{"compound": "InCl (indium(I) chloride)", "space_group": "Cmcm", "method": "r2SCAN, averaged at 300 K", "avg. mh* [m_0]": 0.33}
{"compound": "AuScS2", "space_group": "R-3m", "method": "r2SCAN+rVV10", "frequency of the softest optical mode at the Brillouin-zone center [cm^-1]": 75, "maximum zone-center phonon frequency with LO-TO splitting [cm^-1]": 433}
{"compound": "ScPt5Al2", "space_group": "I4/mmm", "method": "r²SCAN", "heat of formation [eV/atom]": -1.1}
{"compound": "Na3AgSn2O6", "space_group": "C2/m", "system": "temperature: 300", "method": "Boltzmann equation in PET-MAD, on a structure that the potential relaxed and DFT didn't", "Tr(κL)/3 at 300 K (BTE, ML interatomic potential) [W m-1 K-1]": 2.50, "κL along the highest-κL direction (BTE, MLIP, 300 K) [W m-1 K-1]": 3.37, "phonon thermal conductivity κph in the direction where it is lowest, from the Boltzmann equation with an ML potential at 300 K [W m-1 K-1]": 1.61, "ratio of κL along the most conductive direction to that along the least conductive at 300 K (Boltzmann transport, ML interatomic potential)": 2.09, "κL,avg (300 K, isotopically pure, BTE, MLIP) [W m-1 K-1]": 2.51, "average phonon linewidth as a percentage of frequency at 300 K from a BTE calculation with a machine learning potential (MLP) [%]": 4.2}
{"compound": "SnI4", "space_group": "P-43m", "experiment": "SnI4 (Pa-3): volume = 46.07 Å³/atom (diffraction)", "method": "r2SCAN+rVV10", "volume per atom [Å³ per atom]": 45}
{"compound": "Rb2KAu3Sb2", "space_group": "R-3m", "method": "r2SCAN+rVV10", "volume per atom [Å³ per atom]": 32}
{"compound": "TaW3C4", "space_group": "P-6m2", "method": "r²SCAN", "volume per atom [Å³ per atom]": 11}
{"compound": "Li2PdAg2", "space_group": "R-3m", "method": "r²SCAN", "ρ [g/cm³]": 7.23, "decomposition energy ΔEd (compound minus competing phases) [meV/atom]": 36, "E_coh per atom [eV/atom]": 2.81, "D(EF) [per eV per atom]": 0.28}
{"compound": "CaCeSi4", "space_group": "P6/mmm", "method": "r²SCAN", "net magnetization [μB per atom]": 0.0}
{"compound": "Tl2WO4", "space_group": "P-3m1", "method": "HSE", "theoretical Eg^dir [eV]": 4.24, "theoretical energy gap including spin-orbit interaction [eV]": 3.84}
{"compound": "Cs2W2O7 (cesium ditungstate)", "space_group": "C2/c", "method": "r²SCAN", "volume per atom [Å³ per atom]": 22}
{"compound": "AgBiO2", "space_group": "P21/m", "method": "HSE", "theoretical VBM–CBM gap [eV]": 2.3}
{"compound": "LuNiAs", "space_group": "F-43m", "method": "r2SCAN+rVV10", "net magnetization [μB per atom]": 0.0}
{"compound": "V2O5 (vanadium(V) oxide)", "space_group": "Cc", "experiment": "V2O5 (Pmmn): refractive index = 2.42", "method": "r2SCAN, of the electrons alone, at long wavelengths", "refractive index n": 2.278, "optical anisotropy Δn": 0.436}
{"compound": "Cd3PI3", "space_group": "Pmm2", "method": "r2SCAN+rVV10", "volume per atom [Å³ per atom]": 35}
{"compound": "Li3Ca4RhN4", "space_group": "Cmmm", "method": "r²SCAN", "heat of formation [eV/atom]": -0.8}